Simulation summary

Crystal & Symmetry & System & experiment & Theory & Remark & Result \\
\hline
tetragonal Al$_4$NP$_2$As & P$\bar{4}$m2 & - & - & DFT (PBEsol) & doubtful & static relative permittivity 12.9 \\
tetragonal AgKO & P4/nmm & - & AgKO (I-4m2): volume 22.20 Å³/atom (diffraction) & r2SCAN meta-GGA & - & V/N 17.1 A^3/atom \\
rhombohedral AlGa$_2$ScO$_6$ & R$\bar{3}$ & - & - & MACE-MPA-0 (machine-learned potential) & - & elastic tensor component C$_{44}$ 68.59 GPa; Poisson's ratio (Hill) 0.264; aggregate compressional wave velocity V$_P$ 7.646 km/s; shear sound speed (polycrystalline) 4.330 km/s; Debye temperature from elastic constants 654.0 K \\
YScV2O8 & I-4 & -0.75% biaxial strain in the (001) plane & - & DD-r2SCANH & - & calculated E$_{gap}$ 4.63 eV \\